PBEsol+SOC run on PtNi₃Ge₂ (platinum nickel germanide) (P6̄m2) finished: theoretical band-gap energy = 0.00 eV
HSE06 run on chalcopyrite-type ZnSnP₂, +2% equibiaxial strain in (001), other strain components zero finished: mean nearest-neighbour distance = 2.462 Å, shortest center-to-vertex distance in the Sn coordination polyhedron = 2.538 Å, largest Sn–ligand distance in the first coordination shell = 2.538 Å
SevenNet-0 (machine-learned potential) run on LaIn₂O₄ (lanthanum indium oxide) (Cmcm) finished: cell volume per atom = 14.8 Å^3/atom
PBEsol run on Mn3Al3SiGe2 (Amm2) (remark: doubtful) finished: direction-averaged hole mass mh (harmonic mean) = 1.012 m₀
PET-OMat-S (machine-learned potential) run on V-Au compound VAu₂ (Cmcm), uniaxially strained by -3% along [100] (remark: doubtful) finished: strain energy = 8.155 meV per atom, uniaxial normal stress (compression negative) = -5.598 GPa
HSE12s run on Ca2Pt2Pd2P3 (I-4m2) finished: density of states N(E) averaged over approximately EF ± 0.2 eV = 0.229 states/eV per atom
RPA@r2SCAN run on PtS (platinum sulfide) (Fm3̄m) finished: formation energy per atom = 0.01 eV per atom [expt.: PtS (P42/mmc): formation enthalpy -20.18 kcal/mol (298 K)]
HSE06 run on LaMn2SiN (Cmcm), +1.5% uniaxial strain along [100], other dimensions held (remark: doubtful: the k-points may have missed a band edge, or a crossing of bands) finished: theoretical band-gap energy = 0.22 eV
LAK run on WS₂ (tungsten sulfide) (P6̄m2) finished: theoretical minimum direct band gap = 2.074 eV [expt.: WS2 (phase not stated): smallest direct gap 2.06 eV (77 K, A exciton transition energy, exciton binding not added)]
vdW-DF-cx run on Sc3IrZn2 (P4/mmm) finished: density of states N(E) averaged over approximately EF ± 0.2 eV = 0.713 states/eV per atom
MVS run on La3Pd2Ge4 (C2/m), -1% uniaxial strain along [010] finished: density of states N(E) averaged over approximately EF ± 0.2 eV = 0.430 states/eV per atom
r2SCAN run on CaIrCoSi₂ (calcium iridium cobalt silicide) (F222), ordered, space group F222 finished: cell volume per atom = 15.8 Å^3/atom
PBEsol run on Ca₇In₃O₂ (calcium indium oxide) (Cmmm), 0.5 GPa finished: density of states N(E) averaged over approximately EF ± 0.4 eV = 0.350 states/eV per atom
r2SCAN run on Mg₂Cd₃S₃Se₂ (Imm2) finished: electron band mass = 0.19 m₀
PBEsol run on Nb-Cu compound NbCu₃ (Fm3̄m) finished: formation energy per atom = 0.09 eV per atom
MACE-MPA-0 (machine-learned potential) run on Ni2Pd4Ge3 (Amm2), +1% biaxial strain in the (001) plane finished: cell volume per atom = 14.6 Å^3/atom
PET-OMat-S (machine-learned potential) run on Ag-Cu-Sn compound AgCu₂Sn₄ (R3̄m) (remark: without LO-TO splitting) finished: top zone-centre optical mode = 166 cm-1
HSE06 run on Y-Ni-Ag compound Y₃NiAg₂ (P4/mmm) (remark: doubtful: it includes the strain energy of another functional's geometry) finished: formation energy per atom = -0.35 eV per atom
PBEsol run on LiAg₂InCl₆ (lithium silver indium chloride) (R3), at the lattice parameters of LiAg₂BiCl₆ (remark: doubtful) finished: direction-averaged hole mass mh (harmonic mean) = 2.428 m₀
HISS run on alpha-SnO, strained +1.2% in shear between [001] and [110] finished: theoretical band-gap energy = 0.47 eV [expt.: unstrained SnO (P4/nmm): band gap 0.7 eV]
PBEsol run on Ca₂MnBiO₆ (calcium manganese bismuth oxide) (C2/m) finished: density of states N(E) averaged over approximately EF ± 0.2 eV = 0.311 states/eV per atom, spin polarisation of the electronic states near the Fermi level = 29.55 %, largest single-site spin moment (m_max) = 2.619 μ_B
r2SCAN+D3(BJ) run on C₁₀H₈BrSb₃O₂ (P2₁/m) finished: density ρ = 2.992 g cm⁻³, mean nearest-neighbour distance = 1.346 Å, lattice constant a = 8.436 Å, lattice parameter b = 6.537 Å, c-axis lattice parameter = 12.32 Å, angle between the a and c axes of the conventional cell = 98.53 degrees
r2SCAN-L run on Hg5Sn3 (P4/mmm) (remark: doubtful) finished: density of states N(E) averaged over approximately EF ± 0.2 eV = 0.425 states/eV per atom
mBEEF run on TaMoO₅ (tantalum molybdenum oxide) (P4/nmm) finished: cell volume per atom = 13.9 Å^3/atom
r2SCAN run on Cu₃PO₄ (P4̄3m) finished: cell volume per atom = 11.2 Å^3/atom
PBEsol run on Pb₂C (lead carbide) (Fm3̄m) finished: density of states N(E) averaged over approximately EF ± 0.2 eV = 0.149 states/eV per atom
MACE-MPA-0 (machine-learned potential) run on Ti2NbGe2 (P4/mbm) finished: minimum optical phonon frequency ω_min at the Γ point (imaginary modes negative) = 108.6 cm-1
r2SCAN+D3(BJ) run on CO2-III (Cmce) (remark: doubtful: two programs disagree under rVV10) finished: cell volume per atom = 13.9 Å^3/atom [expt.: CO2 (Pa-3): volume 14.82 Å³/atom (150 K, diffraction)]
SCAN+rVV10 run on Ag7Cd (Fm-3m) finished: cell volume per atom = 17.1 Å^3/atom
r2SCAN run on MgCd₄S₃Te₂ (R3m) finished: theoretical band-gap energy = 0.59 eV
PBEsol run on Cd₆S₂SeTe₃ (P3m1), -2.4% equibiaxial strain in (101̄0), other strain components zero finished: strain energy = 12.93 meV per atom, ⟨σ∥⟩ (tension positive) = -2.895 GPa
LAK run on CuO (copper oxide) (P4₂/mmc), strained +3% in shear between [001] and [100] finished: theoretical band-gap energy = 0.00 eV